DFT results

crystal	symmetry	system	theory	remark	result	lab value
LiOsP	P4/nmm	(001) surface, another cut	r2SCAN+rVV10	-	surface energy σ 1.39 J m⁻²	-
Li<sub>10</sub>MgCd<sub>2</sub>H<sub>16</sub> (lithium magnesium cadmium hydride)	R-3m	-	r2SCAN	-	heat of formation -0.31 eV/atom	-
ZrGa<sub>2</sub> intermetallic	I4<sub>1</sub>/amd	(112)-oriented surface	r2SCAN	-	surface energy σ 1.52 J m⁻²	-
Na3POS3	Cmc21	-	r2SCAN	-	volume 21.3 Å³/atom	volume 20.36 Å³/atom (diffraction)
platinum on a film of 3 MgS atomic layers on (110)-oriented GaP	-	-	LDA	-	electron barrier height 2.00 eV; midgap state density (log10) 12.37 per eV and cm²; separation work 1.51 J m⁻²; interface slope parameter S 0.34	-
AlGaAs<sub>2</sub> on −1.3%-strained GaAs (anion first)	-	-	PBEsol	-	absolute strain in the barrier layer 1.43 %	-
CsBrF	I4/mmm	-	r2SCAN	-	ρ 4.13 g/cm3; decomposition energy ΔE<sub>d</sub> (compound minus competing phases) -19 meV/atom	-
Ra<sub>2</sub>Pt intermetallic	Fm-3m	-	r2SCAN+rVV10	-	heat of formation -0.54 eV/atom	-
Tl(BF<sub>4</sub>)F<sub>2</sub>	Pnma	-	HSE06	-	calculated min. direct gap 4.87 eV	-
CsAu4Sn5	P-6m2	(0001) surface	PBE	-	surface energy σ 0.25 J m⁻²	-
CuAlCl4	I-4	-	HSE06	-	calculated min. direct gap 4.76 eV	CuAlCl4 (P-42c): optical gap 4.3 eV (powder, diffuse reflectance edge)
−2.5% strained C-terminated 3C-SiC(111) surface functionalized with ⅔ CN and ⅓ As	-	-	LDA	counted from the hydrogen-terminated face	surface stress change -6.08 N/m	-
HfO2: polar orthorhombic HfO2 with 2 Si added, and 2 Hf and 1 O removed, in charge state +2, structure 26dfe8	-	-	PBEsol	-	E − E<sub>start</sub> -0.81 eV	-
Si: the Si(001) surface with 1 Al and 3 H added, structure d2c855	-	-	PBEsol	-	E − E<sub>start</sub> -1.34 eV	-
Ba<sub>2</sub>SiSe<sub>4</sub>	Pnma	-	r2SCAN+rVV10	-	heat of formation -1.70 eV/atom	-
CH<sub>4</sub> adsorbed at the Ca site of MgO(001) under −2% strain	-	-	PBE-D3	-	adsorbate–site distance 2.98 angstrom; change in the vacuum level -0.28 eV	-
La<sub>2</sub>Rh<sub>3</sub>Ga intermetallic	R-3m	-	r2SCAN	-	ρ 9.53 g/cm3; decomposition energy ΔE<sub>d</sub> (compound minus competing phases) -21 meV/atom; cohesive energy 5.36 eV/atom; density of states at the Fermi energy 0.37 per eV per atom	-
Lu<sub>2</sub>MgOs intermetallic	Fm-3m	(100)-oriented surface	r2SCAN+rVV10	-	surface energy σ 1.10 J m⁻²	-
LaIr2B2	Fddd	-	PBE	-	heat of formation -0.75 eV/atom	-
⅔ H + ⅓ OH on diamond (111) at −2% strain	-	-	PBEsol	-	grafting reaction energy 0.311 eV per site	-
Al<sub>3</sub>GaN<sub>4</sub> (2H polytype, 10 µm layer, dopant conc. 8E+15 cm⁻³)	-	-	PBE bands corrected to HSE06 with PBE electron-phonon scattering, in an energy-diffusion equation	-	E-field for an electron avalanche coefficient of 10⁴ cm⁻¹ 6.00 MV/cm	-
Na<sub>3</sub>BaLaO<sub>4</sub> (sodium barium lanthanum oxide)	C2/m	-	r2SCAN	-	ρ 4.33 g/cm3; cohesive energy 4.61 eV/atom	-
CaV<sub>2</sub>O<sub>6</sub> (calcium vanadium oxide)	C2/m	-	r2SCAN+rVV10	-	heat of formation -2.84 eV/atom	formation enthalpy -2335.5 kJ/mol (298 K)
LaAuBi intermetallic	F-43m	-	r2SCAN	-	heat of formation -0.85 eV/atom	-
Li2Ca3S4	C2/c	-	r2SCAN	-	calculated bandgap 3.79 eV	-
LiBiF4	I41/a	-	r2SCAN+rVV10	-	self-trapped hole (STH) binding energy 1.06 eV; STH level depth 2.60 eV; hole polaron migration barrier 0.34 eV	-
La<sub>2</sub>RhPt intermetallic	Pm-3m	(110)-oriented surface	r2SCAN	-	surface energy σ 0.85 J m⁻²	-
VMo3As	P4/nmm	-	r2SCAN	-	magnetization M 0.00 μB/atom	-
Ga<sub>2</sub>Zr<sub>2</sub>TeSe	P4mm	plane: (0 0 1), along: 1 0 0	r2SCAN+rVV10	-	ideal shear stress τ<sub>max</sub> 4.7 GPa; critical shear strain γ<sub>c</sub> at peak stress 10 %	-
ScPt3B	P4mm	-	r2SCAN	-	volume 15.0 Å³/atom	-
AlVO4	P-1	-	r2SCAN	-	ρ 3.33 g/cm3; decomposition energy ΔE<sub>d</sub> (compound minus competing phases) -36 meV/atom; cohesive energy 6.13 eV/atom	-
Lu<sub>3</sub>InSe<sub>6</sub> (lutetium indium selenide)	R-3	-	r2SCAN+rVV10	-	heat of formation -1.70 eV/atom	-